DFT results

Compound & Space group & Case & Functional & Result & experimental value \\
\hline
WS3 & P6/mmm & at 2 GPa & GFN1-xTB (tight binding) & atomic volume 27.0 Å³/atom & - \\
bcc elemental tantalum & - & - & r2SCAN & atomic volume 18.1 Å³/atom & volume = 18.06 Å³/atom (diffraction) \\
HgSiBi2 & P3m1 & - & PBEsol & enthalpy of formation 0.36 eV atom⁻¹ & - \\
intermetallic Co$_4$HfZrNi$_4$ & Cmmm & keeping the Co$_4$HfZrSi$_4$ lattice & r2SCAN & total magnetic moment per atom 0.74 Bohr magnetons per atom & - \\
hexagonal As1 Br2 Rb1 Sn2 & P$\bar{6}$m2 & +0.75% shear strain between [1-100] and [11-20] & PBEsol & E$_{strain}$ 0.038 meV/atom; shear stress component 0.060 GPa & - \\
Fe2Co2PtNi3 & P4mm & -1% uniaxial strain along [001] & PBE & a 3.642 angstrom; unit-cell edge length c 7.101 angstrom; mass density 10.59 g/cm³; mean NN distance 2.501 angstrom; d$_{min}$(Fe–first shell) 2.471 angstrom; maximum first-shell bond length around iron 2.632 angstrom & - \\
ordered Cd$_{0.5}$Zn$_{0.5}$S & P3m1 & - & PET-OMat-S (machine-learned potential) & K$_0$ 59 GPa & - \\
LaGe$_2$TaO$_6$ & P4/mmm & - & SevenNet-l3i5 (machine-learned potential) & min. optical phonon freq. at Γ (imag. as negative) -242.4 1/cm & - \\
ordered Cd$_{0.5}$Mg$_{0.5}$Te & P3m1 & - & PET-OMat-S (machine-learned potential) & second-order elastic constant C$_{44}$ 10.89 GPa; Poisson's ratio (Hill) 0.337; longitudinal acoustic velocity (polycrystalline average) 3.355 km s⁻¹; shear sound speed (polycrystalline) 1.663 km s⁻¹; elastic Debye temperature θ$_D$ 169.2 K & - \\
ordered GeS$_{0.5}$Se$_{0.5}$ & Pmn2$_1$ & biaxially strained by -1.5% in the (010) plane, cell otherwise fixed & GLLB-SC & computed E$_{gap}$ 0.93 eV & unstrained GeS0.5Se0.5 (alloy, Pnma): band gap = 1.28 eV (optical absorption) \\
intermetallic CoNiCu & Cm & - & PBEsol & atomic volume 10.7 Å³/atom & - \\
ScInAlN3 & Cm & -2.4% biaxial strain in the (001) plane & PET-MAD-S 1.6+D3(BJ) (machine-learned potential) & atomic volume 10.4 Å³/atom & - \\
hafnium titanium niobium oxide (Hf$_2$TiNbO$_8$) & P2 & - & PBEsol & enthalpy of formation -3.23 eV atom⁻¹ & - \\
Hg1 La2 O6 Sn1 & P4/mmm & - & PBEsol & enthalpy of formation -1.91 eV atom⁻¹ & - \\
Cu4GaVO8 & I-4m2 & - & PBEsol & a 5.554 angstrom; mass density 5.467 g/cm³; mean NN distance 1.831 angstrom & - \\
hafnium tantalum carbide (HfTaC$_2$) & P4/mmm & keeping the VTaC$_2$ lattice & SevenNet-l3i5 (machine-learned potential) & G$_{Hill}$ 226.2 GPa; Hill Young's modulus E$_H$ 583.8 GPa; second-order elastic constant C$_{11}$ 736.0 GPa; second-order elastic constant C$_{12}$ 442.7 GPa; second-order elastic constant C$_{13}$ 201.5 GPa; second-order elastic constant C$_{33}$ 1012 GPa & unstrained HfTaC2 (alloy, Fm-3m): Young's modulus = 523.8 GPa \\
CsCu2Cl3 & Cmcm & +3% biaxial strain in the (001) plane & PBE & electron band mass 0.43 m_0 & - \\
ordered In$_{0.5}$Al$_{0.5}$N & P3m1 & uniaxially strained by -3% along [0001] & PBEsol & E$_{strain}$ 10.27 meV/atom; uniaxial stress σ (positive in tension) -8.089 GPa & - \\
PbZn3Se2Te2 & Cm & -1.2% biaxial strain in the (010) plane & PBEsol & atomic volume 27.3 Å³/atom & - \\
indium aluminum oxide (InAlO$_3$) & R$\bar{3}$c & - & PBEsol & min. optical phonon freq. at Γ (imag. as negative) -140.7 1/cm & - \\
CSi$_5$ & Imm2 & - & PBE & enthalpy of formation 0.13 eV atom⁻¹ & - \\
4H-carborundum & - & uniaxially strained by -1% along [0001] & PBEsol & a 3.081 angstrom; unit-cell edge length c 9.975 angstrom; mass density 3.248 g/cm³; mean NN distance 1.879 angstrom; d$_{min}$(Si–first shell) 1.876 angstrom; maximum first-shell bond length around silicon 1.883 angstrom & unstrained SiC (4H, P63mc): a = 3.073, c = 10.05 Å, density = 3.2 g/cm³ \\
NbSiC$_2$ & R3m & - & TPSS & computed E$_{gap}$ 0.00 eV & - \\
ordered MoSe$_{1.5}$Te$_{0.5}$ & P3m1 & (0001) biaxial strain, ε = -1.2% & PBE+D3(BJ) & a 3.291 angstrom; unit-cell edge length c 26.05 angstrom; mass density 7.560 g/cm³; mean NN distance 2.555 angstrom; d$_{min}$(Te–first shell) 2.699 angstrom; maximum first-shell bond length around tellurium 2.699 angstrom & - \\